DFT results

According to vdW-DF2, NiV intermetallic (Pm-3m) (remark: without LO-TO splitting) has a top optical phonon of 149 cm-1.

At the HSE06 level, YHfInAl intermetallic (P4mm) shows a volume of 22.1 Å³/atom.

At the r²SCAN0 level, YSc4InN6 (P-3m1) shows a computed band gap of 2.32 eV.

At the HSE06 level, Hf4RhIn intermetallic (P4/mmm) (+1.2% biaxial strain in the (001) plane) shows a volume of 20.6 Å³/atom.

At the PBEsol level, BiSbO4 (I41/a) shows a volume of 13.5 Å³/atom. In the lab, BiSbO4 (C2/c) shows a volume of 12.86 Å³/atom (293 K, diffraction).

At the r2SCAN level, LaAg2GeSi (I4mm) (+1.2% biaxial strain in the (001) plane) (remark: without LO-TO splitting) shows a top optical phonon of 347 cm-1.

At the r2SCAN level, AlN (aluminum nitride) (P42/mnm) (at 6 GPa) shows a volume of 10.5 Å³/atom. Experimentally, AlN (P63mc) at ambient pressure has a volume of 10.43 Å³/atom (diffraction).

At the BLYP level, VW3 (P4/mmm) shows a density of states within about 0.2 eV of the Fermi level of 0.430 states/eV per atom and a mean Fermi velocity of 6.856 10⁵ m/s.

At the WC level, CsGeO6I (P312) (on the lattice of RbGeO6I) shows a computed band gap of 1.90 eV.

According to BLYP, BaPbF6 (barium lead fluoride) (R-3) (remark: doubtful: it includes the strain energy of another functional's geometry) has an energy of formation of -2.76 eV/atom.

At the r2SCAN level, CoIr3Ge4 (cobalt iridium germanide) (Pm) shows an energy of formation of -0.26 eV/atom.

According to LDA, LiAlGe (lithium aluminum germanide) (F-43m) has a volume of 17.1 Å³/atom. Experimentally, it has a volume of 17.81 Å³/atom (293 K, diffraction).

According to rev-vdW-DF2, Y3Au2Ga intermetallic (P4/mmm) has a density of states within about 0.2 eV of the Fermi level of 0.594 states/eV per atom.

According to HSE12s, SrMgZnSi2 (strontium magnesium zinc silicide) (I-4m2) (remark: without LO-TO splitting) has a top optical phonon of 407 cm-1.

At the PBEsol level, Li5CdCu4 intermetallic (Cmmm) (remark: without LO-TO splitting) shows a top optical phonon of 443 cm-1.

At the PBEsol level, Cd2SnSiP4 (I-4) shows a hole mass (harmonic mean over directions) of 0.293 m_e, a shear modulus (Hill average) of 34.26 GPa, a Young's modulus (Hill average) of 88.86 GPa, an elastic constant C11 of 105.5 GPa and an elastic constant C12 of 55.87 GPa.

According to HSE12s, Hf5Zr3S4 (hafnium zirconium sulfide) (Cm) has a density of states within about 0.4 eV of the Fermi level of 0.264 states/eV per atom and an energy of mixing from Zr2S and Hf2S in the P-3m1 structure of 0.541 meV/atom.

According to Stillinger-Weber (force field), Zn5SSe4 (R3m) (remark: without LO-TO splitting) has a top optical phonon of 438 cm-1.

At the PBEsol level, InTiF5 (indium titanium fluoride) (Imm2) (remark: doubtful) shows a mean electron mass of 3.18 m_e.

At the PBEsol level, Sr2IrCuN2 (strontium iridium copper nitride) (Pmmm) shows a density of states within about 0.2 eV of the Fermi level of 0.318 states/eV per atom, a shear modulus (Hill average) of 51.09 GPa, a Young's modulus (Hill average) of 132.1 GPa, a Poisson's ratio (Hill average) of 0.292, a longitudinal speed of sound in a polycrystal of 4.901 km/s and a transverse speed of sound in a polycrystal of 2.654 km/s.

According to r2SCAN, Zr2VMo2 intermetallic (R-3m) (on the lattice of Ti2VMo2) has a lowest optical phonon at the zone centre (negative if imaginary) of 170.1 cm⁻¹.

At the PBEsol level, RbLiCdO2 (rubidium lithium cadmium oxide) (P3m1) shows an energy of formation of -1.30 eV/atom.

According to HSE06+D3(BJ), AgAlSSe (Pm) has a computed band gap of 1.23 eV.

At the r2SCAN level, NbMo2Si6 (C222) (+2% biaxial strain in the (001) plane) (remark: without LO-TO splitting) shows a top optical phonon of 421 cm-1.

At the vdW-DF-cx level, Mg4S3Te (Cm) (remark: doubtful) shows a hole mass (harmonic mean over directions) of 0.655 m_e.

At the PBEsol+D3 level, Ba2Sr2InGa3Al4 (I4mm) shows a volume of 25.9 Å³/atom.

At the PBEsol level, Na2MgHgF6 (sodium magnesium mercury fluoride) (R3) (-0.5% uniaxial strain along [1-100]) shows a static permittivity of 6.9.

At the r²SCANh level, SnSi5 (I-4m2) (+1.2% uniaxial strain along [110]) shows a computed smallest direct gap of 0.909 eV.

At the PBEsol level, Sc2InGaN4 (Cm) shows a volume of 11.1 Å³/atom.

At the r²SCAN+D3(BJ) level, ZrPtSSe3 (Pm) (remark: doubtful) shows a mean electron mass of 0.47 m_e.

According to PBEsol, Ge5Si2C (Cmm2) (at 8 GPa) has a density of states within about 0.2 eV of the Fermi level of 0.065 states/eV per atom.

According to LDA, TaSnSe2 (P-6m2) has a volume of 22.3 Å³/atom.